When an O atom occupying a S lattice site (site 2 of 2) in Ge3STe2 (P1) (1 in 8) is calculated with DFT (PBEsol), the lattice constant a is 4.208 Å, the lattice constant b is 7.044 Å, the lattice constant c is 10.59 Å, the mean distance from the doped site to its 3 nearest neighbours is 2.019 Å and the change in volume per atom is -0.259 %.
When a S atom occupying a N lattice site in Hf2CN (I41/amd) (1 in 8) is calculated with DFT (r2SCAN), the lattice constant a is 4.619 Å, the lattice constant c is 9.302 Å, the mean distance from the doped site to its 6 nearest neighbours is 2.461 Å and the change in volume per atom is 2.940 %.
We ran DFT (r2SCAN) on Ag substituting for Rh in RhSn2 (I4/mcm) (1 in 8) and found that its lattice constant a is 6.477 Å, its lattice constant c is 5.753 Å, its mean distance from the doped site to its 10 nearest neighbours is 2.898 Å and its change in volume per atom is 2.096 %.
We ran DFT (r2SCAN) on a Cu atom occupying a Cr lattice site (8-fold site) in Au5Cr3 (Cmmm) (8.33% Cu) (remark: not the ground state) and found that its lattice constant a is 7.493 Å, its lattice constant b is 8.449 Å, its lattice constant c is 4.270 Å, its mean distance from the doped site to its 8 nearest neighbours is 2.729 Å and its change in volume per atom is -0.990 %.
When an In atom occupying an Al lattice site (12-fold site) in Al2Ag2Co (I4mm) (1 in 10) is calculated with DFT (r2SCAN), the lattice constant a is 3.014 Å, the lattice constant c is 16.68 Å, the mean distance from the doped site to its 12 nearest neighbours is 2.919 Å and the change in volume per atom is 2.200 %.
We ran DFT (r2SCAN) on MgInGaO4 (Imma) and found that its lattice constant a is 6.032 Å, its lattice constant b is 6.147 Å and its lattice constant c is 8.548 Å.
When SmSF (P4/nmm) is calculated with DFT (PBEsol), the lattice constant a is 3.853 Å, the lattice constant c is 6.832 Å, the density is 6.593 g/cm³, the mean distance to the nearest neighbour is 2.596 Å and the shortest distance between two atoms is 2.470 Å. In the lab, it shows a = 3.876 Å (powder X-ray diffraction) and a density of 6.49 g/cm³ (tetragonal PbFCl type, X-ray density).
When Pb6MgS7 (P-1) is calculated with DFT (r2SCAN), the lattice constant a is 5.923 Å, the lattice constant b is 7.228 Å and the lattice constant c is 9.286 Å.
When an In atom occupying a Ge lattice site in PdBaSiGe2 (I4mm) (1 in 10) is calculated with DFT (r2SCAN), the lattice constant a is 4.560 Å, the lattice constant c is 10.30 Å, the mean distance from the doped site to its 4 nearest neighbours is 2.741 Å and the change in volume per atom is 1.664 %.
When Se substituting for Te in ScPd5Te (P4/mmm) (1 in 4) is calculated with DFT (r2SCAN), the lattice constant a is 4.055 Å, the lattice constant c is 7.320 Å, the mean distance from the doped site to its 8 nearest neighbours is 2.636 Å and the change in volume per atom is -1.337 %.
We ran DFT (r2SCAN) on LaYRuCu (F-43m) and found that its lattice constant a is 7.015 Å, its density is 7.550 g/cm³, its mean distance to the nearest neighbour is 3.038 Å and its shortest distance between two atoms is 3.038 Å.
We ran DFT (PBEsol) on YSeF (Pnma) and found that its lattice constant a is 11.39 Å, its lattice constant b is 4.052 Å and its lattice constant c is 5.559 Å. Experiment gives YSeF (Pnma) a = 9.912, b = 4.08, c = 6.314 Å (diffraction, on the paper's own axes).